Calculated properties

Within HSE06 hybrid DFT, Ag₆TeO₈ [R3̄] is found to have a calculated band gap of 0.67 eV.
intermetallic Th₆MnHg₂ [P6̄2m] was studied in r2SCAN meta-GGA, where its density equals 12.13 g/cm³, its cohesive energy equals 4.52 eV/atom and its states at Fermi level equals 1.09 per eV per atom.
Within Meep, on r2SCAN, the yttrium iron indium germanide Y₄Fe₂InGe₄ [C2/m] is found to have a wire-grid extinction ratio at 365 nm of 30.5 dB and a wire-grid transmittance at 365 nm of 65 %.
HgGa2Se2 [R-3m] was studied in r2SCAN+D4, where its formation energy equals -0.51 eV per atom.
Within r2SCAN meta-GGA, MgTe [Fm-3m] is found to have a density of 4.79 g/cm³, an energy above competing phases of 72 meV/atom and a cohesive energy of 2.98 eV/atom. Measurements on MgTe (phase not stated) find a cohesive energy of 2.86 eV per atom (heats of formation). Measurements on MgTe (wurtzite, P63mc) find a density of 3.85 g/cm³.
the barium magnesium chloride BaMg₂Cl₆ [P3̄1m] was studied in r2SCAN meta-GGA, where its formation energy equals -2.40 eV per atom.
Within DFT (PBEsol), the thulium ruthenium germanide Tm₃Ru₂Ge₃ [Cmcm] is found to have a shear modulus of 63 GPa and a Young's modulus of 162 GPa.
Th₅SiS₄ [Immm] was studied in r2SCAN meta-GGA, where its density equals 8.99 g/cm³, its energy above competing phases equals 7 meV/atom, its cohesive energy equals 6.42 eV/atom and its states at Fermi level equals 0.58 per eV per atom.
Within r2SCAN+rVV10, the (3 1 1) surface plane of thiospinel Zr₂CuS₄ is found to have a surface energy of 1.00 J/m².
TbTe [Fm-3m] (wavelength: 532, thickness: 10) was studied in PBEsol, from the optical spectrum, where its plasma energy of the free electrons equals 5.99 eV.
Within r2SCAN meta-GGA, the (101̄1) surface plane of kappa-CoMo₄Hf₉ (spin polarisation off) is found to have a surface energy of 2.31 J/m².
Within r2SCAN+rVV10, the cesium indium bromide Cs₂InBr₅ [Pnma] is found to have a volume of 36.2 Å³ per atom.
Within r2SCAN meta-GGA, the (2 2 1) surface plane of A15 PtV₃ [Pm3̄n] is found to have a surface energy of 2.87 J/m².
Sc₅SbSe₄ [Immm] was studied in DFT (PBEsol), where its density equals 5.34 g/cm³, its energy above competing phases equals 44 meV/atom and its states at Fermi level equals 0.56 per eV per atom.
Within r2SCANh, the actinium bismuth oxide AcBiO₃ [P2₁/c] is found to have a magnetic moment of 0.00 μB per atom.
Within r2SCAN with independent particles and HSE06's gap, at long wavelengths, Sr2B2O5 [P21/c] (gap: HSE06, wavelength: 589, thickness: 500) is found to have a long-wave refractive index by independent particles of 1.64 and a long-wave birefringence by independent particles of 0.069.
The (1 0 1) surface plane of AlBiSeCl₄ [I4̄] (alternative slab cut) was studied in r2SCAN+rVV10, where its surface energy equals 0.25 J/m².
The (0 0 1) surface plane of praseodymium copper silicide Pr₂CuSi₂ [C2/m] was studied in r2SCAN meta-GGA, where its surface energy equals 1.07 J/m².
Ho3Cu4Ge4 [Immm] was studied in r2SCAN meta-GGA, where its phonon-limited resistivity at 300 K equals 20.3 μΩ cm.
Within anisotropic Eliashberg theory in r2SCAN, intermetallic TbGa₃ [P6₃/mmc] is found to have a superconducting temperature by anisotropic Eliashberg theory in r2SCAN, with any correction for spin-orbit coupling of 0.0 K.
the copper cadmium gallium sulfide CuCdGaS₃ [Cm] was studied in HSE06 hybrid DFT (remark: with a line 80% as strong at 313 cm⁻¹), where its strongest Raman line between 150 and 450 cm⁻¹ in HSE06 equals 254 cm⁻¹.
the zinc manganese iron oxide Zn₃MnFe₈O₁₆ [P4̄m2] was studied in Boltzmann equation in r2SCAN+U (remark: without scattering by spins), where its ratio of the best direction's lattice thermal conductivity to the worst's at 300 K by the Boltzmann equation in r2SCAN+U equals 1.01, its lattice thermal conductivity in its worst direction at 300 K by the Boltzmann equation in r2SCAN+U equals 18.04 W/(m K) and its mean lattice thermal conductivity in r2SCAN+U at 300 K equals 18.1 W/(m K).
CuNbO3 [C2/m] was studied in r2SCAN+rVV10, where its formation energy equals -2.17 eV per atom.
Within HSE06 hybrid DFT, the tin telluride Sn₃Te₄ [Pm3̄m] is found to have a magnetic moment of 0.00 μB per atom.
Sc₂SiTe [R3̄m] was studied in r2SCAN+rVV10, where its magnetic moment equals 0.00 μB per atom.
Within r2SCAN meta-GGA, La3Ni2Ga3 [Cmcm] is found to have a ratio of the second-greatest to the greatest of the three principal plasma energies of 0.75, a share of sunlight that a flat surface absorbs of 39 %, a transmittance of daylight through a film 10 nm thick of 25 %, a plasmonic quality −ε1/ε2 at 633 nm of 0.14, a reflectance at 633 nm of 56 % and a contrast of the reflectance between polarisations at 633 nm of 6 points.
Within HSE06+D3, the thallium silver selenide TlAgSe [Pnma] is found to have a volume of 23.2 Å³ per atom. When it is measured, the volume is 25.11 Å³/atom (diffraction).
Within r2SCAN+rVV10, the (011) surface of As16S17 [P1] is found to have a surface energy of 0.15 J/m².
Ag₂GeO₃ [Cmc2₁] was studied in HSE06 hybrid DFT, where its calculated band gap equals 1.50 eV. Experimentally, Ag2GeO3 (phase not stated) has a band gap of 1.8 eV.
Within a fit to the RPA's screening (on r2SCAN's bands), LiCN [Pnma] is found to have an inverse range of the screening of 1.26 Å⁻¹.
Li3Pd4Cu2 [P-3m1] was studied in r2SCAN meta-GGA, where its calculated band gap equals 0.00 eV.
Within r2SCAN, from the optical spectrum, the titanium tantalum carbide Ti₂TaC₃ [Pnma] is found to have a plasma energy of the free electrons of 5.28 eV.